Pd4Zr3P4 in I-42m
functional: rev-vdW-DF2
cell volume per atom: 17.4 Å³ per atom

CuAuY2 in P4/mmm
functional: N12
cell volume per atom: 21.7 Å³ per atom

Si2GeSn in Fmm2, uniaxial strain ε = +1% along [001]
functional: OFR2
cell volume per atom: 25.2 Å³ per atom

silicon carbide in I212121, biaxially strained by +1% in the (001) plane
functional: vdW-DF3-opt2
cell volume per atom: 11.2 Å³ per atom
measured: unstrained SiC (R3m): volume 10.35 Å³/atom (diffraction)

copper aluminum diselenide in P42/m
functional: HSE06
cell volume per atom: 28.8 Å³ per atom
measured: CuAlSe2 (I-42d): volume 21.54 Å³/atom (diffraction)

GaInPSb in R3m, uniaxial strain ε = +2.4% along [0001]
functional: r2SCAN+rVV10
cell volume per atom: 27.4 Å³ per atom

Ba4BiAsO8 in Cmmm, +1.5% uniaxial strain along [100]
functional: HSE06
cell volume per atom: 16.7 Å³ per atom

Rb2GeClBr3 in Immm
functional: HSE06
cell volume per atom: 35.8 Å³ per atom